First-principles data

trigonal Mo2NbS8W in P3m1, +1% equibiaxial strain in (0001) by PBE+D3(BJ) (remark: doubtful) => average DOS within approximately ±0.4 eV of the Fermi level 0.188 states/eV per atom
V2AlC MAX phase in P63/mmc, +2% biaxial strain in the (0001) plane by PBE => volume 12.4 Å3/atom
ZrS2 in P42/nmc by MACE-MPA-0 (machine-learned potential) => softest optical mode frequency at q = 0 (negative if unstable) 36.77 cm⁻¹
monoclinic O6Si2Sn in C2/c, +1% equibiaxial strain in (100) by PBEsol (remark: without LO-TO splitting) => highest-frequency Γ mode without LO–TO splitting 1078 cm⁻¹
monoclinic magnesium metagermanate in C2/m by PBE => orientationally averaged effective hole mass (harmonic average) 2.885 m₀
rhombohedral Li2NbO6Ta in R3, +4.5% equibiaxial strain in (0001) by PBE => elastic strain energy 41.82 meV/atom, direction-averaged in-plane stress σ_ip (positive for tension) 11.89 GPa
Co3TlN in Pm-3m, spins ferromagnetic by r2SCAN => magnetic moment per atom 0.69 μB per atom
trigonal Al2Ga6Se7Te in P3m1, +1% equibiaxial strain in (10-10) by PBE+D3(BJ) => orientationally averaged effective hole mass (harmonic average) 0.272 m₀, elastic strain energy 0.844 meV/atom, direction-averaged in-plane stress σ_ip (positive for tension) 0.641 GPa
high quartz (silica) by PBE => volume 14.0 Å3/atom [lab value: volume = 13.23 Å³/atom (diffraction)]
4H-zinc sulphide in P63mc, -0.8% equibiaxial strain in (0001) by Stillinger-Weber (force field) => elastic strain energy 0.893 meV/atom, direction-averaged in-plane stress σ_ip (positive for tension) -0.951 GPa
La2O3 in P-4m2 by HSE06 => theoretical E_gap 3.55 eV [lab value: La2O3 (P-3m1): band gap = 6.0 eV (approximate)]
monoclinic Ge2Sb2SeTe4 in Cm, +0.8% equibiaxial strain in (001) by MACE-MPA-0 (machine-learned potential) => elastic strain energy 0.784 meV/atom, direction-averaged in-plane stress σ_ip (positive for tension) 0.498 GPa
Fe6Co6PtNi in P4mm by PBE => volume 11.8 Å3/atom
orthorhombic magnesium niobate in Cmmm by PBE => theoretical E_gap 2.29 eV [lab value: MgNb2O6 (Pbcn): optical gap = 4.2 eV (single crystal, 15 K, optical absorption edge)]
monoclinic Co3F7Li3O in Cm by PBE+U => E_form -2.53 eV per atom
Bi2Se2Te, atomically thin sheet, biaxially strained in plane by +1% by LDA => E_vac − E_CBM 5.12 eV
monoclinic CHfNSi in Cm by PBEsol => theoretical E_gap 0.00 eV
monoclinic GeO6SiTi in P2, uniaxial strain ∥ [001]: -3.6% by PBE0 => theoretical E_gap 6.76 eV
orthorhombic AgMgP in Pnma by PBE => softest optical mode frequency at q = 0 (negative if unstable) -28.96 cm⁻¹
monoclinic GeHfS6Si in P2 by MACE-MPA-0 (machine-learned potential) => volume 32.3 Å3/atom
monoclinic CdGeI4 in Pm, ε = -2.25% along [010], all other strain components zero by vdW-DF-C09 => theoretical E_g (direct) 2.198 eV
Sb2Se2Te, sheet, +1.6% biaxial strain in its plane by PBE+D3(BJ) (remark: doubtful) => E_vac − E_CBM 4.84 eV
hexagonal hafnium nitride in P63/mmc, uniaxial strain ∥ [0001]: +3.6% by r2SCAN => volume 11.8 Å3/atom [lab value: unstrained HfN (Fm-3m): volume = 11.53 Å³/atom (diffraction)]
monoclinic MgO3Zn2 in Cm by PBE => shortest Mg–neighbor distance in the first coordination shell 1.979 Å, longest Mg bond length in the first coordination shell 2.002 Å